Simulation summary

MgCa2TeO6 (space group C2/m); DFT (r2SCAN); net spin moment 0.00 Bohr magnetons per atom
V2Cr3O10 (space group P2_1/c); r²SCAN+U; ΔE_f -2.27 eV/atom
Ni5La2C3 (space group P4/mbm); r²SCAN+rVV10; mean atomic volume 13.6 Å³ per atom; vs experiment: volume 13.98 Å³/atom (diffraction)
WAgCsO4 (space group I-4); DFT (PBEsol); net spin moment 0.00 Bohr magnetons per atom
Ti2ON2 (space group C2/c); hybrid DFT (HSE06); ΔE_f -1.96 eV/atom
CrIBr2 (space group C2/m); r²SCAN+rVV10 (remark: the magnetic order is undecided); maximum local moment m_max 2.88 μB; μ_0M_s 0.30 T; E(lowest non-FM order) − E(FM) 0.0 meV per magnetic atom
CrScF5 (space group C2/c); r²SCAN+U; ρ 3.36 g/cc; ΔE vs. competing phases 31 meV/atom
RhBa2H5 (space group Pmn2_1); DFT (r2SCAN); ΔE_f -0.64 eV/atom
Fe2EuP2 (space group I4/mmm); DFT (PBE); net spin moment 1.36 Bohr magnetons per atom; vs experiment: net moment 1.34 μB/atom (roughly, at 2 K, by magnetisation, on a polycrystal)
Al12Ta2Ti3Si3 (space group I4/mmm); DFT (PBE); ρ 4.91 g/cc; ΔE vs. competing phases 23 meV/atom; E_coh 4.70 eV/atom; density of states at the Fermi energy 0.37 per eV per atom
VLi2I4 (space group Cmmm); r²SCAN+rVV10; maximum local moment m_max 2.68 μB; μ_0M_s 0.00 T; E(lowest non-FM order) − E(FM) -1 meV per magnetic atom
ZnCo3 (space group Pm-3m); DFT (r2SCAN); net spin moment 1.31 Bohr magnetons per atom
VMn2Br6 (space group P2/m); r²SCAN+rVV10; ΔE_f -1.21 eV/atom
MnCsCl4 (space group P4/mbm); r²SCAN+U; mean atomic volume 31.1 Å³ per atom
CsTaTe2 (space group P21/m); DFT (r2SCAN); net spin moment 0.00 Bohr magnetons per atom
CdBa2P2 (space group Ibam); DFT (PBE); ΔE_f -0.87 eV/atom
CdLaS2I (space group R-3m); r²SCAN+rVV10; mean atomic volume 32.4 Å³ per atom
Al4MnKCsO9 (space group Cmcm); r²SCAN+U; maximum local moment m_max 2.63 μB; μ_0M_s 0.00 T; E(lowest non-FM order) − E(FM) -2 meV per magnetic atom
Tl4CdF6 (space group R-3); HSEsol; calculated band gap 4.18 eV
ReOs2O6 (space group P4_2/mnm); DFT (r2SCAN); ΔE_f -1.19 eV/atom
Ta2Hf3Mn2O13 (space group P1); DFT (PBE); net spin moment 0.00 Bohr magnetons per atom
VRuP2 (space group P-3m1); DFT (r2SCAN); calculated band gap 0.00 eV
RhMgF7 (space group Imma); DFT (r2SCAN); maximum local moment m_max 0.96 μB; μ_0M_s 0.00 T; E(lowest non-FM order) − E(FM) -2 meV per magnetic atom
CrCoLi2O4 (space group R-3m); r²SCAN+U; E(lowest collinear) − E(spin spiral) 1.8 meV per magnetic atom; spin-spiral rotation angle per unit length 421 ° per nm; pitch length of the magnetic spiral 9 Å; deviation from collinearity of the nearest mutually rotated spins in the spin spiral 60 degrees
Sn2InCsTe6 (space group P1); r²SCAN+rVV10, from the elastic constants; polycrystalline P-wave velocity V_P 2.34 km s⁻¹; polycrystalline shear wave velocity v_s 1.31 km s⁻¹; θ_D from the elastic constants C_ij 125 K
NiTeO3 (space group Pnma); r²SCAN+U; mean atomic volume 11.7 Å³ per atom
CuLaBaTlO5 (space group P2_1); DFT (r2SCAN); maximum local moment m_max 0.50 μB; μ_0M_s 0.00 T; E(lowest non-FM order) − E(FM) -79.5 meV per magnetic atom
AlLiGeN2 (space group P-3m1); r²SCAN+rVV10; modulus of elasticity in shear 35.7 GPa; Young's modulus of elasticity 90.8 GPa
MnLi2N2 (space group I-42d); DFT (r2SCAN); net spin moment 0.00 Bohr magnetons per atom
Au4Tl3Te3 (space group P-1); r²SCAN+rVV10; ħω_p (minimum over directions) 2.63 eV; largest plasma energy ħω_p along any direction 3.25 eV; rms Fermi velocity 6.74 10⁵ m/s; ρλ 42.1 10⁻¹⁶ Ω m²; resistivity–mean free path product along the most favorable axis 34.6 10⁻¹⁶ Ω m²; resistivity scaling figure of merit ρ_0 × λ (worst axis) 47.8 10⁻¹⁶ Ω m²
VMnMgF6 (space group P4_2nm); r²SCAN+U; ρ 3.70 g/cc
BiRbF6 (space group Fm-3m); G₀W₀@r²SCAN (with r²SCAN's spin-orbit coupling added); calculated lowest direct energy gap at the G0W0 level including spin–orbit interaction 8.57 eV; calculated G₀W₀+SOC gap difference E_g(direct) − E_g(fundamental) 0.00 eV